Computed values

GGA-PBEsol predicts that ordered In₀.₈Al₀.₂P (No. 8) has a unit-cell parameter a of 13.58 Å, a lattice constant b of 4.098 Å and a unit-cell edge length c of 10.03 Å.

GGA-PBEsol gives oxygen-site chlorine (site 3 of 4) in ordered Hf₀.₂₅Ti₀.₇₅O₂ (No. 10) (Cl doping level: 12.5%) a unit-cell parameter a of 4.839 Å, a lattice constant b of 3.056 Å, a unit-cell edge length c of 9.636 Å, an average nearest-neighbor distance at the 3-coordinate dopant site of 2.474 Å and a per-atom volume change ΔV/V0 of 9.064 %.

GGA-PBE gives a free-standing 2D crystal of GeTe a unit-cell parameter a of 4.225 Å, a lattice constant b of 4.375 Å, an average nearest-neighbour interatomic distance of 2.727 Å, a geometric thickness (center to center of the outermost atoms) of 3.057 Å and a Te–neighbour distance averaged over the 3 closest atoms of 2.824 Å.

GGA-PBE predicts that rhodium-site manganese in rhodium sulfide Rh₂S₃ (No. 167) (substituted fraction x = 1/12) has a unit-cell parameter a of 5.996 Å, a unit-cell edge length c of 15.85 Å, an average nearest-neighbor distance at the 6-coordinate dopant site of 2.335 Å and a per-atom volume change ΔV/V0 of -0.427 %.

GGA-PBEsol predicts that AlN (Fm-3m) has a unit-cell parameter a of 4.045 Å. As measured, it has a = 4.043 Å (rock salt (B1)).

GGA-PBEsol predicts that ordered GaP₀.₅Sb₀.₅ (No. 115) ((001) biaxial strain, ε∥ = +1%) has a unit-cell parameter a of 4.117 Å and a unit-cell edge length c of 5.741 Å.

GGA-PBE predicts that GeHf₃O₈ (No. 5) has a unit-cell parameter a of 8.769 Å, a lattice constant b of 8.769 Å and a unit-cell edge length c of 8.774 Å.

PBE+D3(BJ) predicts that sulfur-site fluorine (site 2 of 2) in AlPS₄ (No. 16) (substituted fraction x = 1/16) has a unit-cell parameter a of 5.783 Å, a lattice constant b of 5.654 Å, a unit-cell edge length c of 8.864 Å, an average nearest-neighbor distance at the 2-coordinate dopant site of 2.370 Å and a per-atom volume change ΔV/V0 of -1.379 %.

GGA-PBEsol gives Hg substituting for Ga in chalcopyrite CuGaS2 (I-42d) (10% Hg) a unit-cell parameter a of 5.302 Å, a unit-cell edge length c of 10.53 Å, an average nearest-neighbor distance at the 4-coordinate dopant site of 2.497 Å and a per-atom volume change ΔV/V0 of 1.303 %.

LDA gives ordered Ga₀.₂₅Al₀.₇₅N (No. 156) a unit-cell parameter a of 3.098 Å and a unit-cell edge length c of 9.983 Å.

GGA-PBE gives Y substituting for Sr in Sr2CuO3 (Immm) (10% Y) a unit-cell parameter a of 3.506 Å, a lattice constant b of 3.957 Å, a unit-cell edge length c of 12.75 Å, an average nearest-neighbor distance at the 7-coordinate dopant site of 2.426 Å and a per-atom volume change ΔV/V0 of -1.414 %.

GGA-PBE gives Te substituting for Se in Cu2ZnSnSe4 (I-42m) (1 in 20) a unit-cell parameter a of 5.788 Å, a unit-cell edge length c of 11.57 Å, an average nearest-neighbor distance at the 4-coordinate dopant site of 2.646 Å and a per-atom volume change ΔV/V0 of 1.101 %.

GGA-PBE gives ruthenium-site rhenium in B20 RuSi (Re doping level: 6.25%) a unit-cell parameter a of 4.739 Å, an average nearest-neighbor distance at the 13-coordinate dopant site of 2.719 Å and a per-atom volume change ΔV/V0 of 0.355 %.

GGA-PBEsol predicts that silicon-site phosphorus (site 5 of 9) in ordered Ge₀.₄₃₇₅Si₀.₅₆₂₅ (No. 6) (substituted fraction x = 1/18) has a unit-cell parameter a of 7.820 Å, a lattice constant b of 3.953 Å, a unit-cell edge length c of 11.64 Å, an average nearest-neighbor distance at the 4-coordinate dopant site of 2.375 Å and a per-atom volume change ΔV/V0 of -0.468 %.

r²SCAN gives anatase HfO₂ a unit-cell parameter a of 3.979 Å and a unit-cell edge length c of 10.47 Å.

GGA-PBE gives molybdenum-site manganese (site 2 of 2) in molybdenum chromium nitride Mo₃CrN₄ (No. 187) (substituted fraction x = 1/12) a unit-cell parameter a of 2.812 Å, a unit-cell edge length c of 11.14 Å and an average nearest-neighbor distance at the 6-coordinate dopant site of 2.188 Å.

GGA-PBEsol gives W (No. 223) a unit-cell parameter a of 5.032 Å, a mass density of 19.16 g/cm^3, an average nearest-neighbour interatomic distance of 2.590 Å and a minimum distance between any two atoms of 2.516 Å. As measured, W (Pm-3n) has a = 5.048 Å (A15, 293 K) and a density of 19.1 g/cm³ (β (A15, Cr3Si type), pycnometric).

GGA-PBE gives the lithium tin chloride LiSnCl₃ (No. 161) a unit-cell parameter a of 7.010 Å and a unit-cell edge length c of 18.45 Å.

GGA-PBEsol gives gallium-site zinc in ordered In₀.₅Ga₀.₅As₀.₅Sb₀.₅ (No. 25) (biaxial ε∥ = -2.4% on (100) ≡ {100}_tet, 25% Zn) a unit-cell parameter a of 4.223 Å, a lattice constant b of 4.337 Å, a unit-cell edge length c of 5.977 Å, an average nearest-neighbor distance at the 4-coordinate dopant site of 2.511 Å and a per-atom volume change ΔV/V0 of -0.695 %.

GGA-PBEsol predicts that Ni₂AuSn intermetallic (No. 225) has a unit-cell parameter a of 6.105 Å, a mass density of 12.64 g/cm^3, an average nearest-neighbour interatomic distance of 2.643 Å and a minimum distance between any two atoms of 2.643 Å.

GGA-PBE predicts that Se substituting for N (next to 4 Ti and 2 Zr) in ZrTiN (Cmmm) (1 in 8) has a unit-cell parameter a of 7.124 Å, a lattice constant b of 7.838 Å, a unit-cell edge length c of 3.247 Å, an average nearest-neighbor distance at the 6-coordinate dopant site of 2.443 Å and a per-atom volume change ΔV/V0 of 5.726 %.

GGA-PBE predicts that a (110) thin film of CuAl intermetallic (slab thickness of about 10 Å) has a unit-cell parameter a of 3.437 Å, a lattice constant b of 3.974 Å, an average nearest-neighbour interatomic distance of 2.601 Å and a geometric thickness (center to center of the outermost atoms) of 8.179 Å.

PBE+D3(BJ) gives β-PbO a unit-cell parameter a of 5.875 Å, a lattice constant b of 5.541 Å, a unit-cell edge length c of 4.769 Å, a mass density of 9.550 g/cm^3, an average nearest-neighbour interatomic distance of 2.250 Å and an average spacing between neighboring layers of 5.875 Å. Experiment gives it a = 5.876 Å (diffraction, on the paper's own axes) and a density of 9.66 g/cm³ (yellow).

r²SCAN gives ordered Hf₀.₅Ti₀.₅N (No. 123) a unit-cell parameter a of 3.112 Å and a unit-cell edge length c of 4.394 Å.